Relaxed structures from a DFT study of BP (F-43m) with Te on 1.56% of the P sites (6.7×10²⁰ cm⁻³); periodic array of neutral dopants, at the undoped r2SCAN lattice

They can include metastable forms, forms that only their symmetry keeps from distorting, and reference structures, such as a clean host or a free molecule. Many lattices were held, and may come from another functional.

A doped cell (64 B, 63 P and 1 Te atoms), relaxed in r2SCAN on the undoped crystal's lattice:
128
Lattice="0 9.0723 9.0723 9.0723 0 9.0723 9.0723 9.0723 0" pbc="T T T"
P 1.168 1.135 1.1
P 3.408 3.404 1.133
P 5.669 5.664 1.133
P 7.937 7.904 1.1
B 2.274 0.003 2.271
B 9.07 6.798 2.271
P 3.409 1.134 3.402
P 1.168 3.436 3.401
P 5.671 3.401 3.402
P 3.402 5.67 3.403
P 7.938 5.663 3.402
P 5.636 7.904 3.401
P 10.241 7.904 3.403
Te 7.938 10.206 3.402
B 2.274 2.265 4.533
B 6.805 2.268 4.536
B 4.537 4.535 4.534
B 6.807 6.798 4.533
B 9.193 8.952 4.657
P 5.671 1.134 5.669
P 3.405 3.403 5.672
P 7.938 3.401 5.669
P 1.135 5.673 5.672
P 5.669 5.668 5.672
P 10.208 5.664 5.672
P 3.4 7.937 5.672
P 7.939 7.904 5.704
P 12.48 7.937 5.672
P 5.636 10.207 5.704
P 10.241 10.205 5.704
P 7.937 12.509 5.704
B 4.537 2.266 6.804
B 2.268 4.536 6.804
B 6.806 4.535 6.804
B 11.341 4.537 6.805
B 4.536 6.805 6.804
B 9.077 6.787 6.821
B 13.608 6.804 6.805
B 6.807 9.075 6.81
B 11.357 9.067 6.821
B 9.07 11.338 6.81
P 7.938 1.134 7.931
P 5.669 3.403 7.936
P 10.208 3.404 7.933
P 3.402 5.67 7.938
P 7.938 5.67 7.938
P 12.474 5.67 7.938
P 1.135 7.937 7.936
P 5.669 7.937 7.941
P 10.208 7.937 7.944
P 14.741 7.937 7.933
P 3.402 10.206 7.938
P 7.938 10.206 7.945
P 12.474 10.207 7.938
P 5.669 12.476 7.944
P 10.208 12.476 7.941
P 7.939 14.743 7.938
B 9.07 0.003 9.066
B 6.807 2.265 9.066
B 4.536 4.536 9.073
B 13.608 4.537 9.072
B 9.077 4.553 9.056
B 2.268 6.805 9.073
B 6.806 6.805 9.073
B 11.341 6.804 9.072
B 4.537 9.074 9.073
B 9.073 9.072 9.075
B 13.592 9.067 9.056
B 6.804 11.341 9.075
B 11.34 11.339 9.073
B 9.071 13.608 9.073
P 7.939 3.436 10.172
P 5.669 5.673 10.205
P 10.208 5.676 10.205
P 3.405 7.937 10.205
P 7.938 7.939 10.207
P 12.469 7.937 10.205
P 5.671 10.206 10.207
P 10.205 10.206 10.207
P 14.708 10.205 10.172
P 7.938 12.473 10.207
P 12.472 12.476 10.205
P 10.208 14.74 10.205
B 9.193 2.389 11.22
B 15.756 8.952 11.22
B 6.807 4.542 11.343
B 11.357 4.553 11.336
B 4.537 6.805 11.342
B 9.073 6.807 11.34
B 13.592 6.787 11.336
B 6.805 9.073 11.341
B 11.338 9.072 11.34
B 4.539 11.341 11.34
B 9.072 11.34 11.341
B 13.602 11.338 11.343
B 6.804 13.606 11.34
B 11.34 13.608 11.342
P 7.938 5.677 12.474
P 5.671 7.939 12.474
P 10.205 7.939 12.474
P 7.938 10.206 12.474
P 12.468 10.206 12.474
P 10.205 12.473 12.474
P 14.708 12.509 12.476
P 12.474 14.743 12.474
B 9.07 4.542 13.606
B 6.804 6.807 13.609
B 11.34 6.805 13.607
B 4.539 9.072 13.609
B 9.072 9.073 13.608
B 13.602 9.075 13.606
B 11.338 11.341 13.609
B 9.073 13.606 13.609
B 13.592 13.625 13.613
B 11.357 15.86 13.613
B 15.756 11.461 13.729
P 7.938 7.939 14.742
P 10.205 10.206 14.742
P 12.469 12.476 14.744
P 14.741 14.748 14.744
B 9.071 6.805 15.876
B 6.804 9.072 15.874
B 11.34 9.074 15.876
B 9.073 11.341 15.874
B 13.592 11.345 15.893
B 15.872 13.625 15.893
B 11.357 11.345 18.128
B 15.872 15.86 18.128
